Calculated properties

* Ba₃NbSbAs₂O (Pnma, #62): r²SCAN+rVV10 net magnetic moment μ 0.00 Bohr magnetons per atom
* Ce₄N₄Te₃ (Amm2, #38): r2SCAN net magnetic moment μ 0.00 Bohr magnetons per atom
* Li₁₀MgSn₆F₃₆ (P312, #149): r²SCAN+rVV10 net magnetic moment μ 0.00 Bohr magnetons per atom
* sodium tellurite (Cc, #9): r2SCAN hydrostatic piezoelectric coefficient dh 7.0 pC/N, maximum shear piezoelectric coefficient 24.3 pC/N, largest squared coupling factor of the thickness-shear mode 17.7 %
* SrHg₂Sn₂ (C2/m, #12): r2SCAN integrated solar absorptance A_sol of an optically flat surface 40 %, plasmonic quality factor −ε1/ε2 at 532 nm 0.15, R at 532 nm 59 %, light transmittance τv of a layer of thickness 10 nm under daylight illumination 17 %
* La₃MgBi₅ (P6₃/mcm, #193): r²SCAN+rVV10 E_form -0.90 eV atom⁻¹
* Tc₇CuSi₁₃ (Cc, #9): r2SCAN high-frequency dielectric constant 26.97, lowest optical phonon frequency ω_opt(Γ) 88 cm⁻¹, highest zone-centre vibrational frequency including the LO shift 520 cm⁻¹
* strontium thiocyanate (C2/m, #12): r2SCAN (remark: without LO-TO splitting) maximum zone-center phonon frequency (no LO-TO splitting) 2110 cm⁻¹
* defect chalcopyrite cadmium aluminum selenide (I4̄, #82): HSE06 calculated band gap Eg 3.09 eV [expt.: band gap = 3.08 eV (13 K, optical energy gap)]
* KHfF₅ (Cmcm, #63): r²SCAN, of the electrons alone, at long wavelengths refractive index 1.412, birefringence 0.042
* ordered PtGa₀.₅Al₁.₅ (P4̄m2, #115): r²SCAN+rVV10 calculated band gap Eg 0.00 eV
* Cs₂NbBr₆ (Fm3̄m, #225): r²SCAN+rVV10 maximum magnetic moment on an individual atom 0.70 μB, μ_0M_s 0.04 T, energy of the lowest non-ferromagnetic order relative to the ferromagnetic state 4 meV per magnetic atom
* lead bromide iodide (Pnma, #62): rev-vdW-DF2 calculated lowest direct bandgap 2.52 eV
* RbKSn4 (Cm), compare: mixture: PBEsol GGA-PBEsol atomic volume 33.69 Å³ per atom, formation energy calculated with the PBEsol functional -0.206 eV atom⁻¹
* Pt₂CuSi (P4/mmm, #123): r2SCAN net magnetic moment μ 0.00 Bohr magnetons per atom
* KBa2NH2 (P-3m1): r²SCAN+rVV10 net magnetic moment μ 0.00 Bohr magnetons per atom